formula; symmetry; functional; result; lab value
NdB4; P4/mbm; MACE-MPA-0 (a learned potential that was trained on PBE), at its own relaxed structure and not DFT's; heat of formation -0.58 eV per atom; formation enthalpy -266 kJ/mol, or -0.552 eV per atom (give or take 0.016, at 298 K)
olivine Co2SiO4; -; r2SCAN; volume 10.4 Å^3/atom; volume 10.62 Å³/atom (diffraction)